Calculated properties

compound	space group	case	observed	theory	remark	result
triclinic Sr₄ZrN₄	P-1	CB electrons	-	r2SCAN with spin–orbit coupling	-	Seebeck coefficient at 600 K (doping 1e+18 per cm³) -470 μV/K; Seebeck coefficient at 600 K (doping 1e+19 per cm³) -275 μV/K; Seebeck coefficient at 600 K (doping 1e+20 per cm³) -110 μV/K
orthorhombic KMnO₄	Pnma	-	highest zone-centre phonon 918 cm⁻¹ (Raman)	r2SCAN	has imaginary modes; without LO-TO splitting	highest zone-center phonon frequency 1028 cm-1
chalcopyrite CuAlSe2	I-42d	-	-	r2SCAN	-	thermal pressure at 300 K (a) 1.9 MPa/K; thermal pressure at 300 K (b) 1.9 MPa/K; thermal pressure at 300 K (c) 1.8 MPa/K
monoclinic Ti(SeO₃)₂	P2₁/c	p-type carriers	-	HSE06 with spin–orbit coupling	-	Seebeck coefficient at 600 K (doping 1e+18 per cm³) 824 μV/K; Seebeck coefficient at 600 K (doping 1e+19 per cm³) 626 μV/K; Seebeck coefficient at 600 K (doping 1e+20 per cm³) 428 μV/K; Seebeck coefficient at 600 K (doping 1e+21 per cm³) 233 μV/K